DFT results

At the HSE06 level, RbZn2AsTe in I4mm shows an atomic volume of 27.7 Å3/atom. According to r²SCAN+D4, Al(SH)S in Pm has an atomic volume of 19.6 Å3/atom. According to r²SCAN+rVV10, Rb3InAs2 in Ibam has an atomic volume of 36.0 Å3/atom. At the r2SCAN level, MgCuSn in P42/mmc shows an atomic volume of 19.8 Å3/atom. As measured, MgCuSn (F-43m) has a volume of 20.09 Å³/atom (diffraction).